Calculated properties

Task: estimate the DFT (PBEsol) result for AuAg6 (R-3).
Answer: cell parameter a 7.590 Å, c 7.019 Å, mass density 12.01 g cm⁻³, average nearest-neighbour interatomic distance 2.863 Å and minimum interatomic distance 2.863 Å

Task: estimate the DFT (PBE) result for tetragonal Mg2CdZnO4 (P4/mmm).
Answer: cell parameter a 4.455 Å and c 4.455 Å

Q: What does DFT (PBE) give for trigonal InAlN2 (P3m1)?
A: The cell parameter a is 3.342 Å and the c is 16.46 Å.

Measurements on CoC2N2S2 (C2/m) find a = 10.612, b = 3.709, c = 6.14 Å (1.5 K, neutron powder diffraction, on the paper's own axes).
Q: What does r2SCAN+rVV10 give for monoclinic CoC2N2S2 (C2/m)?
A: The cell parameter a is 10.20 Å, the unit-cell parameter b is 3.584 Å and the c is 5.925 Å.

As measured, HfSn2 (P6222) has a = 5.482, c = 7.611 Å (polycrystal, powder X-ray diffraction).
Task: estimate the DFT (PBEsol) result for HfSn2 (P6222).
Answer: cell parameter a 5.467 Å, c 7.581 Å, mass density 10.56 g cm⁻³, average nearest-neighbour interatomic distance 2.977 Å and minimum interatomic distance 2.977 Å

Task: estimate the DFT (r2SCAN) result for HfZr4 (P-6m2).
Answer: cell parameter a 3.236 Å and c 25.66 Å

Experiment gives Ca2CuO2Cl2 (I4/mmm) a = 3.867, c = 15.041 Å (tetragonal K2NiF4-type, 300 K, diffraction).
Q: What does DFT (PBEsol) give for tetragonal Ca2CuO2Cl2 (I4/mmm)?
A: The cell parameter a is 3.827 Å, the c is 14.88 Å, the mass density is 3.758 g cm⁻³, the average nearest-neighbour interatomic distance is 2.304 Å and the minimum interatomic distance is 1.913 Å.

Task: estimate the DFT (r2SCAN) result for monoclinic Sc2AlN3 (P21/m).
Answer: cell parameter a 4.433 Å, unit-cell parameter b 4.410 Å and c 6.829 Å

Q: What does DFT-LDA give for a 2D sheet of NbTeSe?
A: The cell parameter a is 3.479 Å, the average nearest-neighbour interatomic distance is 2.631 Å, the height difference Δz between the highest and lowest atoms is 3.490 Å and the average distance between Te and its 3 nearest neighbours is 2.761 Å.

Q: What does DFT (r2SCAN) give for a Ge_Ga center (site 2 of 5) in trigonal InGa5As6 (P3m1) (1 in 20)?
A: The cell parameter a is 4.063 Å, the c is 20.04 Å, the average distance from the dopant site to its 4 nearest neighbors is 2.510 Å and the relative change in mean atomic volume is 0.810 %.

Task: estimate the r2SCAN+D3(BJ) result for Hf2SSe2Te (P3m1).
Answer: cell parameter a 3.759 Å and c 12.58 Å

Q: What does DFT (PBEsol) give for an In_Si center (next to 2 Ge and 2 Si) in orthorhombic Si2GeSn (Pmm2) (1 in 16)?
A: The cell parameter a is 4.078 Å, the unit-cell parameter b is 4.102 Å, the c is 5.820 Å, the average distance from the dopant site to its 4 nearest neighbors is 2.589 Å and the relative change in mean atomic volume is 1.668 %.

When AgIn2 (I4/mcm) is measured, a = 6.883, c = 5.615 Å (CuAl2 type).
Q: What does DFT (PBE) give for phi-AgIn2?
A: The cell parameter a is 7.011 Å, the c is 5.698 Å, the mass density is 8.004 g cm⁻³, the average nearest-neighbour interatomic distance is 2.957 Å and the average distance between Ag and its 10 nearest neighbours is 2.978 Å.

Experiment gives TaCo2 (P63/mmc) a = 4.797, c = 7.827 Å (α, MgZn2 type, X-ray diffraction). Experiment gives TaCo2 (α, MgZn2 type, P63/mmc) a density of 12.73 g/cm³ (X-ray density, X-ray diffraction).
Q: What does DFT (r2SCAN) give for C14 TaCo2?
A: The cell parameter a is 4.711 Å, the c is 7.706 Å, the mass density is 13.40 g cm⁻³, the average nearest-neighbour interatomic distance is 2.482 Å and the minimum interatomic distance is 2.346 Å.

Task: estimate the DFT (PBEsol) result for a (111) surface slab of Mg2Si (about 15 Å thick).
Answer: cell parameter a 4.472 Å, average nearest-neighbour interatomic distance 2.710 Å and height difference Δz between the highest and lowest atoms 12.42 Å

Q: What does DFT (r2SCAN) give for a P_Si center in tetragonal Ge4Si (I-4m2) (1 in 6)?
A: The cell parameter a is 3.985 Å, the c is 28.02 Å, the average distance from the dopant site to its 4 nearest neighbors is 2.428 Å and the relative change in mean atomic volume is 0.204 %.